DFT results

monoclinic ordered Hf0.5Zr0.5S2 (space group P2/m, no. 10), strained +4.5% in shear between [010] and [100]
functional: PBE+D3(BJ)
calculated E_g^dir: 0.900 eV

InSbSeTe2, sheet, on the lattice of BiSbSeTe2
functional: hybrid DFT (HSE06)
calculated E_g^dir: 1.406 eV

cubic lanthanum gallium oxide
functional: RPBE+D3
calculated E_g^dir: 3.663 eV
observed: LaGaO3 (Pnma): band gap = 4.4 eV

orthorhombic ordered Sn0.5Ge0.25Si0.25O2 (space group Cmmm, no. 65), -1.5% (010) biaxial strain, out-of-plane dimension fixed
functional: PBE0@PBE
calculated E_g^dir: 4.486 eV

tetragonal yttrium orthoniobate (space group P-4m2, no. 115)
functional: DFT (PBE)
calculated E_g^dir: 2.146 eV
observed: YNbO4 (monoclinic fergusonite, C2/c): band gap = 4.56 eV (powder, 300 K, diffuse reflectance)

tetragonal sodium tetrathioantimonate (space group P-42_1c, no. 114), at a pressure of 3 GPa
functional: HSE06@PBE
calculated E_g^dir: 2.915 eV

SrAl2TiO6 (space group P4/mmm), on the lattice of SrAl2ZrO6
functional: DFT (PBE)
calculated E_g^dir: 0.800 eV

tetragonal ordered TlBr0.5Cl0.5 (space group P4/mmm, no. 123)
functional: GW (G0W0@LDA)
calculated E_g^dir: 2.845 eV

tetragonal ordered Mg0.75Zn0.25O (space group P4/mmm, no. 123), -3.6% axial strain along [001] at fixed cross-section
functional: GW (G0W0@PBE)
calculated E_g^dir: 5.765 eV

rhombohedral ordered Mg0.5Zn0.5Se (space group R3m, no. 160)
functional: RPBE+U
calculated E_g^dir: 1.857 eV

rhombohedral PtS8Sn3 (space group R-3m, no. 166), +1.6% (0001) biaxial strain, out-of-plane dimension fixed
functional: HSE06@PBE
calculated E_g^dir: 1.835 eV

SnSi3O8 (space group P2/m), +1.6% biaxial strain in the (001) plane
functional: PBE0@PBE
calculated E_g^dir: 5.567 eV

tetragonal ordered ZnS0.5Se0.5 (space group P-4m2, no. 115)
functional: HSE06@PBE
calculated E_g^dir: 2.741 eV

tetragonal Ba2O6SnTi (space group P4/mmm, no. 123)
functional: DFT (r2SCAN)
calculated E_g^dir: 2.508 eV

rhombohedral S3Se2SnZn4 (space group R3m, no. 160)
functional: hybrid DFT (HSE06)
calculated E_g^dir: 1.420 eV

rhombohedral C2SiTi (space group R3m, no. 160)
functional: DFT (PBE)
calculated E_g^dir: 1.381 eV

orthorhombic ditantalum pentoxide (space group Cmmm, no. 65), (001) plane strained biaxially by -0.8%
functional: HSE06@PBE
calculated E_g^dir: 4.565 eV
observed: unstrained Ta2O5 (Amm2): band gap = 4.0 eV (powder, diffuse reflectance)

theta-aluminum(III) oxide (space group C2/m, no. 12), (001) plane strained biaxially by +1%
functional: HSE06@PBE
calculated E_g^dir: 6.383 eV
observed: unstrained Al2O3 (α (sapphire), R-3c): band gap = 8.8 eV

beta-trisilicon tetranitride, initial space group P63/m
functional: HSE06@PBE
calculated E_g^dir: 5.993 eV
observed: Si3N4 (γ, spinel, Fd-3m): band gap = 5.05 eV

rhombohedral In2O6PbZr (space group R32, no. 155)
functional: HSE06@PBE
calculated E_g^dir: 3.510 eV

rhombohedral AlGaInS6Sc (space group R3, no. 146)
functional: DFT (PBE)
calculated E_g^dir: 1.413 eV

β-cristobalite silicon(IV) oxide (space group Fd-3m, no. 227), at a pressure of 1.5 GPa
functional: HSE06@PBE
calculated E_g^dir: 7.178 eV
observed: SiO2 (P42/mnm) at ambient pressure: optical gap = 8.75 eV (single crystal, 290 K, optical absorption threshold)

tetragonal KLaO6Sn2 (space group P4/mmm, no. 123), (001) plane strained biaxially by +1.6%
functional: hybrid DFT (HSE06)
calculated E_g^dir: 3.474 eV

monoclinic ordered AlTa0.5Nb0.5O4 (space group Cm, no. 8), (010) plane strained biaxially by +1.2%
functional: HSE06@PBE
calculated E_g^dir: 5.904 eV